crystal  space group  case  expt.  method  remark  result
wurtzite Al0.75Sc0.25N with Mg on 2.08% of the cation sites and Zr on 2.08% of the cation sites  -  stress-free, one quasi-random Al34Sc12ZrMgN48 cell  -  LDA  not checked against measurements  a 3.218 angstrom; unit-cell edge c 4.950 angstrom
wurtzite GaN co-doped with Zn (33.3% of cation sites) and Ta (16.7% of cation sites)  -  stress-free, one quasi-random Ga24Zn16Ta8N48 cell  -  LDA  not checked against measurements  a 3.228 angstrom; unit-cell edge c 5.158 angstrom
layered hexagonal AlN doped with 33.3 cat% In, held flat  -  clamped to the wurtzite phase's (0001) plane at -3% biaxial strain, one quasi-random Al32In16N48 cell  -  LDA  not checked against measurements  a 3.123 angstrom; unit-cell edge c 5.710 angstrom
wurtzite GaN with Y on 16.7% of the cation sites  -  (0001) film at -1% biaxial strain, one quasi-random Ga40Y8N48 cell  -  PBEsol  not checked against measurements  a 3.254 angstrom; unit-cell edge c 5.293 angstrom
w-ZnO:Cd with Cd at 25% of cation sites  -  (0001) film at +3% biaxial strain, one quasi-random Zn36Cd12O48 cell  -  r2SCAN+rVV10  not checked against measurements  a 3.419 angstrom; unit-cell edge c 5.089 angstrom
layered hexagonal Al0.83Sc0.17N doped with 33.3 cat% Ga, held flat  -  stress-free, one quasi-random Al24Ga16Sc8N48 cell  -  LDA  -  a 3.349 angstrom; unit-cell edge c 4.317 angstrom
Al0.67Sc0.33N in the flat-layer P6_3/mmc-type hexagonal structure (planarity imposed), with Mg on 8.33% and Ti on 8.33% of cation sites  -  stress-free, one quasi-random Al24Sc16Ti4Mg4N48 cell  -  r2SCAN+rVV10  not checked against measurements  a 3.466 angstrom; unit-cell edge c 4.309 angstrom
half-Heusler MgPdSb  F-43m  -  a = 6.284 Å (polycrystal, powder XRD)  r²SCAN  -  lattice constant a 6.294 angstrom
perovskite SrTiO3 with 7 Ba for Sr in 8 formula units  -  one quasi-random cell, stress-free, space group R3m, pseudocubic axes a ≤ b ≤ c  -  PBEsol  not checked against measurements  lattice constant a 3.978 angstrom; unit-cell edge length b 3.978 angstrom; cell parameter along the c axis 3.978 angstrom; formula-unit volume 62.94 Å^3; average inter-octahedral bond angle at the shared anions 172.7 deg; largest departure of a unit-cell angle from 90° 0.1 deg
w-AlN:In with In at 16.7% of cation sites  -  (0001) film at +2% biaxial strain, one quasi-random Al40In8N48 cell  -  LDA  not checked against measurements  a 3.216 angstrom; unit-cell edge c 5.008 angstrom
hafnium silicon selenide  P4/nmm  -  a = 3.63, c = 8.32 Å  r²SCAN  -  lattice constant a 3.528 angstrom; unit-cell edge length c 9.310 angstrom
w-GaN:In with In at 50% of cation sites  -  stress-free, one quasi-random Ga24In24N48 cell  -  HSE06  not checked against measurements  a 3.361 angstrom; unit-cell edge c 5.433 angstrom
YNi2Si2  I4/mmm  -  a = 3.959, c = 9.55 Å (diffraction)  r²SCAN  -  lattice constant a 3.9479 angstrom; unit-cell edge length c 9.4912 angstrom
Pca2₁ ZrO2 with 6.25% Si on the cation sites  -  (001) film at -3% biaxial strain, one quasi-random Zr30Si2O64 cell  -  PBEsol  not checked against measurements  a 5.131 angstrom; cell parameter b 4.887 angstrom; unit-cell edge c 5.158 angstrom
layered hexagonal Ga0.75Sc0.25N doped with 16.7 cat% Lu, held flat  -  stress-free, one quasi-random Ga28Sc12Lu8N48 cell  -  PBEsol  not checked against measurements  a 3.514 angstrom; unit-cell edge c 4.587 angstrom
BaCuP  P63/mmc  -  a = 4.239 Å (X-ray diffraction)  r²SCAN  -  lattice constant a 4.187 angstrom; unit-cell edge length c 9.215 angstrom
w-GaN:Lu with Lu at 8.33% of cation sites  -  (0001) film at -2% biaxial strain, one quasi-random Ga44Lu4N48 cell  -  r2SCAN+rVV10  not checked against measurements  a 3.157 angstrom; unit-cell edge c 5.271 angstrom
Sn-substituted anatase TiO2 (3 Sn on Ti sites per 8 formula units)  -  one quasi-random cell, stress-free, space group P2, the ideal anatase cell's axes a ≤ b  -  r2SCAN+rVV10  not checked against measurements  lattice constant a 3.839 angstrom; unit-cell edge length b 3.839 angstrom; cell parameter along the c axis 9.948 angstrom; formula-unit volume 36.65 Å^3
perovskite BaTiO3 with 1 Sn for Ti in 8 formula units  -  stress-free, space group R3m, pseudocubic axes a ≤ b ≤ c  -  PBEsol  not checked against measurements  lattice constant a 4.008 angstrom; unit-cell edge length b 4.008 angstrom; cell parameter along the c axis 4.008 angstrom; formula-unit volume 64.38 Å^3; average inter-octahedral bond angle at the shared anions 173.3 deg; largest departure of a unit-cell angle from 90° 0.1 deg
RP-phase Sr2ZrO4  -  (001) film at -2% biaxial strain, space group Pbca, the ideal Ruddlesden-Popper cell's axes a ≤ b  -  PBEsol  not checked against measurements  lattice constant a 4.057 angstrom; unit-cell edge length b 4.057 angstrom; cell parameter along the c axis 12.810 angstrom; formula-unit volume 105.41 Å^3; average inter-octahedral bond angle at the shared anions 155.7 deg
zinc blende GaN with Sc on 4.17% of the cation sites  -  stress-free, one quasi-random Ga46Sc2N48 cell  -  r2SCAN+rVV10  -  a 4.505 angstrom
Er-substituted polar orthorhombic HfO2 with Er on 6.25% of cation sites and 1.56% of the O sites vacant to compensate it  -  (001) film at +2% biaxial strain, one quasi-random Hf30Er2O63 cell  -  r²SCAN  not checked against measurements  a 5.365 angstrom; cell parameter b 5.145 angstrom; unit-cell edge c 5.032 angstrom
Ir2ZnB2  I4/mmm  -  a = 2.963, c = 12.621 Å (diffraction)  r²SCAN  -  lattice constant a 2.967 angstrom; unit-cell edge length c 12.605 angstrom
cubic Laves phase Al2Lu  Fd-3m  -  a = 7.744 Å (powder XRD)  r²SCAN  -  lattice constant a 7.7037 angstrom